Computed values

1. cubic ZrMnF$_6$ (Fm$\bar{3}$m): r²SCAN+rVV10 mean atomic volume 17.3 Å3/atom
2. SnPb$_5$S$_4$Se$_2$ (P$\bar{3}$m1): r²SCAN+rVV10 formation enthalpy -0.67 eV atom⁻¹
3. B20 RuGe: DFT (PBEsol) (remark: without LO-TO splitting) highest-frequency Γ mode without LO–TO splitting 301 cm^-1
4. MoP$_2$ (C2/m), 9 GPa: hybrid DFT (HSE06) calculated bandgap 0.00 eV [experimental value: MoP2 (orthorhombic Cmc21) at ambient pressure: band gap 0 eV (metallic, no gap)]
5. Ta2NbW3C4 (Pm): RPA@r²SCAN (remark: doubtful: it includes the strain energy of another functional's geometry) excess enthalpy over a mechanical mixture of R$\bar{3}$m TaNb$_2$C$_2$ and R$\bar{3}$m TaW$_2$C$_2$ -0.676 meV atom⁻¹
6. HgBeS$_2$ (R3m): PBE0 mean atomic volume 19.6 Å3/atom
7. GaAgO$_2$ (I$\bar{4}$2d), +1.2% uniaxial deformation along [110]: SevenNet-0 (machine-learned potential) mean atomic volume 14.1 Å3/atom [experimental value: unstrained GaAgO2 (Pna21): volume 13.59 Å³/atom (293 K, diffraction)]
8. Y3ScC2Se2 (P3m1): DFT (PBEsol) formation enthalpy -1.21 eV atom⁻¹
9. CoRhFeSi (F$\bar{4}$3m), +1% uniaxial deformation along [001]: DFT (r2SCAN) mean atomic volume 12.2 Å3/atom
10. ordered Mg$_{0.4}$Hg$_{0.2}$Zn$_{0.4}$O (R3m): DFT (PBEsol) (remark: without LO-TO splitting) highest-frequency Γ mode without LO–TO splitting 594 cm^-1
11. BiSeCl (Cmc2$_1$): PET-MAD-S 1.6+D3(BJ) (machine-learned potential) mean atomic volume 29.5 Å3/atom
12. AgLaCa$_2$F$_8$ (I4/mmm): r²SCAN+D4 calculated direct gap E$_g$,dir 4.134 eV
13. ordered Mg$_{0.2}$Zn$_{0.8}$Te (I$\bar{4}$): DFT (PBEsol) mean atomic volume 29.0 Å3/atom
14. RhSc$_5$ (C2/m): DFT (PBEsol) formation enthalpy -0.31 eV atom⁻¹
15. SnCd5Se5Te (P3m1): DFT (PBEsol) density of states N(E) averaged over approximately E$_F$ ± 0.4 eV 0.160 states/eV per atom, Hill shear modulus 27.80 GPa, E$_{Hill}$ 73.11 GPa, elastic constant C$_{11}$ 101.2 GPa, elastic constant C$_{12}$ 47.06 GPa, elastic constant C$_{13}$ 49.91 GPa
16. ScSr$_2$SbO$_6$ (R$\bar{3}$): DFT (PBEsol) mean atomic volume 12.9 Å3/atom
17. TiFr$_2$Cl$_6$ (Fm$\bar{3}$m): r²SCAN+D3(BJ) formation enthalpy -2.18 eV atom⁻¹
18. HfCuZn2 (F-43m): PET-OMat-S (machine-learned potential) formation enthalpy -0.16 eV atom⁻¹
19. KNaSeO$_4$ (I$\bar{4}$): hybrid DFT (HSE06) calculated direct gap E$_g$,dir 5.876 eV
20. Hg3S2Te (P3m1): DFT (PBEsol) calculated bandgap 0.00 eV
21. In$_2$YTe$_2$S$_2$ (Cm): hybrid DFT (HSE06) calculated bandgap 0.00 eV
22. ordered Mg$_{0.2}$Cd$_{0.8}$O (I4/m): N12 calculated direct gap E$_g$,dir 1.282 eV
23. Zn$_2$PtY$_3$ (P$\bar{3}$m1): PET-OMat-S (machine-learned potential) formation enthalpy -0.68 eV atom⁻¹
24. Ag$_2$CuGd$_3$O$_6$ (C2/m): hybrid DFT (HSE06) mean atomic volume 16.9 Å3/atom
25. rhombohedral FeBiO$_3$ (R3c), ε$_{biax}$ = -2% in the (0001) plane: DFT (r2SCAN) (remark: without LO-TO splitting) highest-frequency Γ mode without LO–TO splitting 654 cm^-1 [experimental value: unstrained FeBiO3 (R3c): highest zone-centre phonon 598.84 cm⁻¹ (E mode, highest Raman-active mode)]
26. VSi (P2$_1$3), using the CrSi cell parameters: DFT (r2SCAN) density of states N(E) averaged over approximately E$_F$ ± 0.2 eV 0.405 states/eV per atom
27. Co$_3$IrRu$_2$Ta$_2$ (C2/m): r²SCAN+SOC density of states N(E) averaged over approximately E$_F$ ± 0.2 eV 0.859 states/eV per atom
28. MgSnBr6 (R-3), +3% biaxial strain in the (0001) plane, other dimensions held: DFT-LDA calculated direct gap E$_g$,dir 1.087 eV
29. ordered Mg$_{0.5}$Hg$_{0.5}$S (Pmn2$_1$): r²SCAN+SOC effective mass of electrons 0.20 m0
30. ordered LiBeAs$_{0.25}$P$_{0.75}$ (Imm2): DFT (r2SCAN) calculated direct gap E$_g$,dir 1.774 eV
31. BaMgGeSe4 (P4/nbm): DFT (r2SCAN) hole effective mass (harmonic mean over directions) 0.780 m0
32. ordered Hf$_{1.5}$Ti$_{0.5}$Sn (Fmm2), using the Hf$_3$TiGe$_2$ cell parameters: DFT (PBEsol) nearest-neighbor distance averaged over all atoms 2.658 Å, average of the 10 shortest interatomic distances from the Sn site 2.754 Å